First-principles data

LaCuAgGe2 [I-4m2] by WC -> formation energy -0.5 eV per atom
InGaN₂ [I4̄2d] by HSE06 -> calculated band gap 1.5 eV; vs experiment: In0.5Ga0.5N (alloy, wurtzite, P63mc): band gap 1.75 eV (film, 295 K, optical absorption)